NbSiAs [P4/nmm, no. 129] (-3.6% (001) biaxial strain) was studied in r²SCAN (remark: doubtful: the k-mesh, or the interpolation on it, may be too coarse), where its bulk resistivity at room temperature equals 32.0 uOhm cm. Experiment gives unstrained NbSiAs (P4/nmm) a resistivity of 410 μΩ cm (300 K).
Within GGA-PBEsol, body-centered tetragonal In (+1.5% (110) biaxial strain, out-of-plane dimension fixed) is found to have a bulk resistivity at room temperature of 9.1 uOhm cm. When unstrained In (I4/mmm) is measured, the resistivity is 8.33 μΩ cm (273 K, printed as conductivity).
W2MoC3 [P-6m2, no. 187] was studied in r²SCAN, where its bulk resistivity at room temperature equals 11.4 uOhm cm.
LiPd [P-6m2, no. 187] was studied in GGA-PBEsol (remark: doubtful), where its bulk resistivity at room temperature equals 3.6 uOhm cm.
δ-AuSn (+2% (11-20) biaxial strain) was studied in GGA-PBEsol, where its bulk resistivity at room temperature equals 11.1 uOhm cm. As measured, unstrained AuSn (nickel arsenide structure, P63/mmc) has a resistivity of 10 μΩ cm (298 K, approximate).
Within GGA-PBEsol, face-centered cubic Al (under an applied pressure of 10 GPa) is found to have a bulk resistivity at room temperature of 1.7 uOhm cm. Experiment gives Al (Fm-3m) at ambient pressure a resistivity of 2.82 μΩ cm (bulk).
Within r²SCAN, AuCu3-type ScIn3 is found to have a bulk resistivity at room temperature of 15.4 uOhm cm.
Within GGA-PBEsol, NbMo2 [I4/mmm] is found to have a bulk resistivity at room temperature of 4.8 uOhm cm.
Within GGA-PBEsol, AlB2-type TiB2 (under an applied pressure of 4.5 GPa) (remark: doubtful) is found to have a bulk resistivity at room temperature of 6.1 uOhm cm. When TiB2 (P6/mmm) at ambient pressure is measured, the resistivity is 9 μΩ cm (298 K, probably sintered sample).
Within GGA-PBEsol, body-centered cubic Mo (+0.8% (001) biaxial strain) is found to have a bulk resistivity at room temperature of 5.6 uOhm cm. Measurements on unstrained Mo (Im-3m) find a resistivity of 5.2 μΩ cm (293 K).
CaNi2Si2 [I4/mmm] was studied in GGA-PBEsol, where its bulk resistivity at room temperature equals 12.6 uOhm cm.
Within GGA-PBEsol, CaNi2P2 [I4/mmm, no. 139] (keeping the YNi2P2 lattice) is found to have a bulk resistivity at room temperature of 11.9 uOhm cm.
Within GGA-PBEsol, WC-type MoP is found to have a bulk resistivity at room temperature of 10.2 uOhm cm.
Within GGA-PBEsol, AlB2-type YB2 is found to have a bulk resistivity at room temperature of 13.0 uOhm cm. As measured, it has a resistivity of 39 μΩ cm (298 K).
VNbCN [P3m1, no. 156] was studied in GGA-PBEsol, where its bulk resistivity at room temperature equals 22.6 uOhm cm.
CrB-type TaB was studied in GGA-PBEsol, where its bulk resistivity at room temperature equals 8.6 uOhm cm. In the lab, it shows a resistivity of 100 μΩ cm (293 K).
rock-salt ScS [Fm-3m] was studied in r²SCAN, where its bulk resistivity at room temperature equals 34.2 uOhm cm. In experiments on ScS (Fm-3m), the resistivity is 20 μΩ cm (300 K).
Within GGA-PBEsol, fluorite-type PtAl2 (+2.4% (110) biaxial strain) is found to have a bulk resistivity at room temperature of 7.4 uOhm cm.
Within r²SCAN, CsCl-type ScCu is found to have a bulk resistivity at room temperature of 22.5 uOhm cm.
NbTaMo [I4mm, no. 107] was studied in r²SCAN, where its bulk resistivity at room temperature equals 11.6 uOhm cm.
Within r²SCAN, TaN [P-62m] is found to have a bulk resistivity at room temperature of 11.3 uOhm cm. In the lab, it shows a resistivity of 128 μΩ cm (ε).
Within r²SCAN, WTiC2 [P-6m2, no. 187] is found to have a bulk resistivity at room temperature of 76.1 uOhm cm.
Within GGA-PBEsol, A15 Mo3Si [Pm-3n] is found to have a bulk resistivity at room temperature of 12.9 uOhm cm. In experiments on it, the resistivity is 21.6 μΩ cm (cubic).
Within GGA-PBEsol, HfAl3 [Pm-3m, no. 221] (keeping the HfIr3 lattice) is found to have a bulk resistivity at room temperature of 5.7 uOhm cm. When unstrained HfAl3 (I4/mmm) is measured, the resistivity is 16.8 μΩ cm (293 K).
L11 PtCu [R-3m] (+1% biaxial strain in the (0001) plane) was studied in GGA-PBEsol, where its bulk resistivity at room temperature equals 3.4 uOhm cm.
Within GGA-PBEsol, VWSi4 [P4/mmm, no. 123] is found to have a bulk resistivity at room temperature of 15.4 uOhm cm.
fcc Au (+1% (001) biaxial strain) was studied in GGA-PBEsol, where its bulk resistivity at room temperature equals 2.4 uOhm cm. Experimentally, unstrained Au (fcc, Fm-3m) has a resistivity of 2.2 μΩ cm (300 K).
Within r²SCAN, B11 ZrAg [P4/nmm] is found to have a bulk resistivity at room temperature of 16.2 uOhm cm.
Within GGA-PBEsol, Ta2MoN3 [P-6, no. 174] is found to have a bulk resistivity at room temperature of 40.9 uOhm cm.
MoV2 [Fd-3m, no. 227] (keeping the TaV2 lattice) was studied in GGA-PBEsol, where its bulk resistivity at room temperature equals 21.9 uOhm cm.
Within r²SCAN, rocksalt YS [Fm-3m, no. 225] (+2% strain along the [110] axis, no transverse cell relaxation) is found to have a bulk resistivity at room temperature of 30.6 uOhm cm.
Within r²SCAN, B2 MgAu [Pm-3m] is found to have a bulk resistivity at room temperature of 5.9 uOhm cm.